Calculated properties

compound & space group & case & theory & remark & result & lab value \\
\hline
Ti2VCu3 & P3m1 & at 6 GPa & LAK & - & calculated bandgap energy 0.00 eV & - \\
ordered CaHf$_{0.5}$Zr$_{0.5}$O$_{3}$ & P4/mmm, no. 123 & - & r²SCAN & - & frequency of the lowest Γ-point optical mode (negative values denote imaginary frequencies) -166.2 cm-1 & - \\
Ba2ZrTiO6 & P4mm & - & PBEsol & - & calculated bandgap energy 2.39 eV & Ba2ZrTiO6 (alloy, Pm-3m): band gap 3.3 eV (diffuse reflectance) \\
Ga3N2P & P3m1 & - & r²SCAN & - & average volume per atom 14.1 A^3/atom & - \\
WTiP$_{2}$I$_{2}$ & P$\bar{6}$m2, no. 187 & - & LDA (VWN) & - & N(E) within ~0.2 eV of E$_{F}$ 1.418 states/eV per atom & - \\
Mg$_{10}$AlAs (magnesium aluminum arsenide) & Amm2, no. 38 & - & RPBE & - & N(E) within ~0.4 eV of E$_{F}$ 0.379 states/eV per atom & - \\
PbSiCO & P3m1, no. 156 & - & PBE+U & doubtful & average Fermi velocity 2.033 10⁵ m/s & - \\
HfZrSe4 & - & sheet & HSE06 & - & electron affinity χ 4.92 eV & - \\
HfTaB2 & P4/mmm & - & PBEsol & - & enthalpy of formation -0.57 eV/atom & - \\
Sr2LaRuO6 & R-3 & - & PBE & - & enthalpy of formation -2.40 eV/atom & - \\
As$_{2}$Te$_{3}$ (arsenic telluride) & - & 2D form, +0.75% uniaxial strain along a shortest lattice vector & PBEsol & - & electron affinity χ 4.19 eV & - \\
Na$_{3}$Sb (sodium antimonide) & Pmm2, no. 25 & - & PBEsol & - & D$_{calc}$ 2.832 g/cm^3; average nearest-neighbour interatomic distance 3.268 Å; lattice constant a 3.426 Å; cell parameter along the b axis 5.418 Å; c lattice constant 6.026 Å; mean Na-site bond distance (CN = 12) 3.419 Å & Na3Sb (hexagonal, P63/mmc): density 2.67 g/cm³ (calculated density) \\
BaPbZr$_{2}$O$_{6}$ (barium lead zirconium oxide) & I$\bar{4}$2m, no. 121 & - & HSE06@PBE & - & calculated E$_{g}$ (direct) 5.103 eV & - \\
B20 cobalt monogermanide & P2$_{1}$3, no. 198 & at 2 GPa & r²SCAN & - & frequency of the lowest Γ-point optical mode (negative values denote imaginary frequencies) 147.0 cm-1 & - \\
ordered Mg$_{0.5}$Zn$_{0.5}$F$_{2}$ & P$\bar{4}$2$_{1}$m, no. 113 & +2% biaxial strain in the (001) plane & SevenNet-0+D3(BJ) (machine-learned potential) & - & ΔE vs. the undeformed cell 4.174 meV atom⁻¹; half-trace of the in-plane stress tensor (compression negative) 2.818 GPa & - \\
ordered ZnS$_{0.5}$Se$_{0.5}$ & P3m1, no. 156 & - & Stillinger-Weber (force field) & - & average volume per atom 21.4 A^3/atom & - \\
Zr$_{2}$TiVSi$_{4}$ (zirconium titanium vanadium silicide) & Pmm2, no. 25 & at 6 GPa & PBEsol & - & average volume per atom 15.2 A^3/atom & - \\
Fe-Pt-Ni compound Fe$_{5}$Pt$_{2}$Ni$_{3}$ & P2/m, no. 10 & at 4 GPa & PBEsol & - & lattice constant a 6.224 Å; cell parameter along the b axis 2.572 Å; c lattice constant 7.593 Å; D$_{calc}$ 11.99 g/cm^3; average nearest-neighbour interatomic distance 2.469 Å; minimum distance from Fe to its nearest neighbors 2.436 Å & - \\
LaYAl$_{2}$O$_{6}$ (lanthanum yttrium aluminum oxide) & I$\bar{4}$2m, no. 121 & - & r²SCAN & - & average volume per atom 10.5 A^3/atom & - \\
Bi5SbS6 & P3m1 & - & LDA & - & average volume per atom 25.5 A^3/atom & - \\
MgZnGeO$_{4}$ & Imma, no. 74 & - & rigid-ion Morse (force field) & without LO-TO splitting & maximum zone-center phonon frequency (no LO-TO splitting) 859 cm-1 & - \\
Al$_{6}$AsSb$_{5}$ & P3m1, no. 156 & - & LDA & - & calculated E$_{g}$ (direct) 0.400 eV & - \\
B3 beryllium selenide & - & - & SCAN & - & average volume per atom 17.2 A^3/atom & - \\
LuNbO$_{4}$ (lutetium niobate) & P$\bar{4}$m2, no. 115 & on the lattice of VNbO4 & PBEsol & - & calculated bandgap energy 1.16 eV & - \\
trigonal magnesium arsenide & - & - & PET-OMAD-S (machine-learned potential) & - & enthalpy of formation -0.61 eV/atom & Mg3As2 (phase not stated): formation enthalpy -88.8 kcal/mol (298 K) \\
B2 rhodium aluminide & - & - & PBEsol & - & compression modulus 213 GPa & - \\
In5AlP3As3 & P3m1 & - & PET-OMAD-S (machine-learned potential) & - & Voigt–Reuss–Hill shear modulus 29.35 GPa; modulus of elasticity (Hill average) 75.92 GPa; C$_{11}$ 107.2 GPa; C$_{12}$ 41.93 GPa; C$_{13}$ 34.65 GPa; C$_{33}$ 114.3 GPa & - \\
Bi$_{2}$AsSb$_{3}$Se$_{4}$Te$_{5}$ & - & 2D form, +1.2% uniaxial strain along a shortest lattice vector & LDA & - & ΔE vs. the undeformed cell 0.873 meV atom⁻¹; 2D uniaxial stress σ (positive in tension) 0.797 N/m & - \\
TiCo2Al & P4/mmm & - & PBE & - & N(E) within ~0.2 eV of E$_{F}$ 0.542 states/eV per atom; average Fermi velocity 3.053 10⁵ m/s; DOS spin polarization near E$_{F}$ 42.14 %; Voigt–Reuss–Hill shear modulus 90.57 GPa; modulus of elasticity (Hill average) 231.2 GPa; C$_{11}$ 300.3 GPa & - \\
ordered InP$_{0.75}$As$_{0.25}$ & I$\bar{4}$2m, no. 121 & - & mBJ & - & harmonic mean of the directional hole effective masses 0.211 mₑ & - \\
Li$_{2}$ClF & P4/mmm, no. 123 & +3% uniaxial strain along [100] & PET-OMAD-S (machine-learned potential) & - & frequency of the lowest Γ-point optical mode (negative values denote imaginary frequencies) -254.6 cm-1 & - \\
CsBe2BO3F2 & R32 & - & GW (G0W0 from PBE) & - & calculated E$_{g}$ (direct) 8.714 eV & optical gap 8.23 eV (UV absorption edge) \\